At the r2SCAN meta-GGA level, BS2 (space group P2_1/c, monoclinic) shows a magnetization M of 0.0 Bohr magnetons per atom.

At the r2SCAN meta-GGA level, fluorite ZrO2 shows a magnetization M of 0.0 Bohr magnetons per atom.

According to r2SCAN meta-GGA, Ge(SeO3)2 (space group P2_1/c, monoclinic) has a magnetization M of 0.0 Bohr magnetons per atom.

At the r2SCAN meta-GGA level, (SCl2)(Br2) (space group Pmmn, orthorhombic) shows a clamped-ion permittivity ε_∞ computed with the r2SCAN functional of 7.06.

At the r2SCAN meta-GGA level, ZnGaSnP3 (space group Cm) shows a clamped-ion permittivity ε_∞ computed with the r2SCAN functional of 10.16.

According to HSE06 hybrid DFT, Ti2O3S (space group C2/m, monoclinic) has a calculated smallest direct gap of 1.57 eV.

At the DFT (PBEsol) level, Sc2H3 (space group P-4m2, tetragonal) shows an average volume per atom of 10 Å^3/atom.

At the r2SCAN meta-GGA level, RuSeS (space group P2_13, cubic) shows a volumetric mass density of 7.21 g/cm³, an energy above the lowest-energy combination of other phases of 18 meV/atom and a cohesive energy of 4.52 eV per atom.

According to r2SCAN meta-GGA, GdRhSnH2 (space group P6_3/mmc, hexagonal) has an average volume per atom of 15 Å^3/atom.

At the r2SCAN meta-GGA level, Ti36Al20N21 (space group P3m1, trigonal) shows a volumetric mass density of 4.31 g/cm³, an energy above the lowest-energy combination of other phases of 28 meV/atom, a cohesive energy of 5.73 eV per atom and a density of states at the Fermi level of 0.43 per eV per atom.

According to HSE06 hybrid DFT, K2NbP2 (space group Ibam, orthorhombic) has a calculated band-gap energy of 0.8 eV.

According to r2SCAN meta-GGA, Ca3SbN (space group P6_3/mmc, hexagonal) has a formation energy per atom of -1.3 eV per atom.

According to r2SCAN meta-GGA, BaPb3Sn2 (space group P-3m1, trigonal) has a formation energy per atom of -0.3 eV per atom.

According to r2SCAN meta-GGA, LiMg3Pd4Sb4 (space group P-43m, cubic) has a formation energy per atom of -0.6 eV per atom.

At the HSE06 hybrid DFT level, CsBe2(BO3)F2 (space group R32, rhombohedral) shows a calculated smallest direct gap of 7.84 eV. In the lab, it shows an optical gap of 8.23 eV (UV absorption edge).

According to r2SCAN meta-GGA, CaMgCu2As2 (space group Pnnm, orthorhombic) has a magnetization M of 0.0 Bohr magnetons per atom.

At the r2SCAN meta-GGA level, ScC (space group C2/m) shows a magnetization M of 0.0 Bohr magnetons per atom.

According to DFT (PBEsol), CaCd3 (space group Pm-3m, cubic) has a magnetization M of 0.0 Bohr magnetons per atom.

According to r2SCAN, of the electrons alone, at long wavelengths, Ba2HfTiO6 (space group Fm-3m, cubic) has an index of refraction (n) of 2.245 and a refractive index anisotropy (Δn) of 0.000.

According to Boltzmann equation in PET-MAD, on a structure that the potential relaxed and DFT didn't, K4HfO4 (space group P-1, triclinic) (temperature: 300) has a relative coherence contribution to the lattice thermal conductivity at 300 K (BTE, machine-learned potential) of 26 %, a τ_4ph⁻¹/τ_tot⁻¹ for heat-carrying phonons at T = 300 K (machine-learned potential, Boltzmann equation) of 11 % and a Λ at κ_cum/κ_L = 0.5 (MLP-based phonon BTE, 300 K) of 12.7 nm.

According to anisotropic Eliashberg theory in r2SCAN, SrGeH (space group Cmcm, orthorhombic) has an anisotropic Eliashberg T_c (r2SCAN) of 1.7 K.

According to Boltzmann equation in r2SCAN, SrBiO2Cl (space group Cmcm, orthorhombic) has a relative coherence contribution to the lattice thermal conductivity at 300 K (BTE, r2SCAN) of 5 %, a directionally averaged lattice contribution to the thermal conductivity at 300 K (DFT, r2SCAN) of 3.04 W m⁻¹ K⁻¹, a ratio of κ_L in the most conductive direction to that in the least conductive at 300 K (Boltzmann transport, r²SCAN) of 5.18, a lattice contribution to the thermal conductivity along the least conducting axis at 300 K, calculated by solving the BTE with the r²SCAN functional of 0.97 W m⁻¹ K⁻¹ and a ⟨Γ/ω⟩ (phonon BTE, r2SCAN, 300 K) of 3.0 %.

At the HSE06 hybrid DFT level, AcPO4 (space group P6_222, hexagonal) shows a calculated smallest direct gap of 6.68 eV.

According to r2SCAN+rVV10, quasi-harmonic to first order, KNaTe (space group P4/nmm, tetragonal) has an average linear CTE at 300 K (r2SCAN) of 29.2 ppm/°C, a r2SCAN Grüneisen parameter γ at 300 K of 1.40 and an α_V B_T (300 K, r²SCAN) of 1.64 MPa/K.

According to Boltzmann equation in PBEsol, TaVO5 (space group Cmcm, orthorhombic) (temperature: 300) has an average lattice thermal conductivity at 300 K from the Boltzmann transport equation (PBEsol) of 2.37 W m⁻¹ K⁻¹, a smallest eigenvalue of κ_lat (PBEsol, phonon BTE, T = 300 K) of 1.33 W m⁻¹ K⁻¹, a ratio of highest to lowest directional lattice thermal conductivity at 300 K from the Boltzmann transport equation with PBEsol of 2.33, an average phonon linewidth-to-frequency ratio at 300 K from the Boltzmann transport equation with PBEsol of 6.7 % and a relative contribution of phonon coherences to the lattice thermal conductivity at 300 K (BTE, PBEsol) of 23 %.

At the an optimally tuned hybrid (PBE-based, with a spin-orbit correction) level, ScOBr (space group Pmmn, orthorhombic) shows a calculated E_g^dir − E_g (optimally tuned hybrid) of 0.02 eV.

According to r2SCAN meta-GGA, K2TiH6 (space group Fm-3m, cubic) has an average volume per atom of 17 Å^3/atom.

According to AMSET (r2SCAN's bands fitted to HSE06's, with spin-orbit coupling), ZnAs2N4 (space group Fd-3m, cubic) (temperature: 300, bands: hse06, carriers: electrons, doping: 19) has a fraction of electron scattering due to polar phonons in the pure crystal at 300 K of 88 %, a Fröhlich scattering rate for electrons in the pristine material at 300 K of 6.6 per ps, an electrical conductivity at an electron concentration of 10¹⁹ cm⁻³ and 300 K (AMSET) of 634 S/cm and a Seebeck coefficient calculated with AMSET at 300 K and an electron concentration of 10¹⁹ cm⁻³ of -102 μV K⁻¹.

At the a calculation of effective masses (r2SCAN on HSE06's structure, without spin-orbit coupling) level, Li5Cd2O4 (space group P2/c, monoclinic) (remark: or more) shows a hole effective mass in the heaviest direction of 50 m0.

According to r2SCAN meta-GGA, Tl2Mn2ThSe5 (space group C2/m) has a hole effective mass in the heaviest direction of 2.24 m0, a valence-band DOS effective mass of 0.82 m0, an energy separation between the highest and second-highest valence bands at the VBM k-point of 0.41 eV and a minimum splitting between the top two valence bands near the VBM of 0.32 eV.

According to HSE06 hybrid DFT, SrBe2N2 (space group I4/mcm, tetragonal) has a calculated band-gap energy of 3.1 eV.

According to an optimally tuned hybrid (PBE-based), Na2ZnGeSe4 (space group I-4, tetragonal) has a tuned short-range Hartree–Fock exchange fraction of 36.0 % and a quadratic spread of the Wannier function used to tune the functional of 2.31 Å².